Simulation summary

| formula | space group | case | theory | result | lab value |
|---|---|---|---|---|---|
| Al4 Sr1 | I4/mmm | -3% strain applied along the [001] axis | r²SCAN | calculated bandgap energy 0.00 eV | - |
| As1 Cr1 Ni1 | P-62m | (0001) biaxial strain, ε = -1.2% | GGA-PBEsol | density of electronic states g(E) within roughly 0.2 eV on either side of the Fermi level 0.593 states/eV per atom; DOS spin polarization near E_F 45.62 %; maximum local spin moment 2.680 Bohr magnetons; elastic strain energy 2.537 meV/atom; ⟨σ_∥⟩ (tension positive) -2.773 GPa | unstrained As1 Cr1 Ni1 (P-62m): ordered moment = 1.25 μB (powder, for Cr, neutron diffraction) |
| ScTaO4 | Pc | -1% biaxial strain in the (010) plane | SevenNet-0 (machine-learned potential) | V/N 11.0 Å³ per atom | - |
| SrCaSTe | R3m | - | rVV10 | electron effective mass m* 0.39 m₀ | - |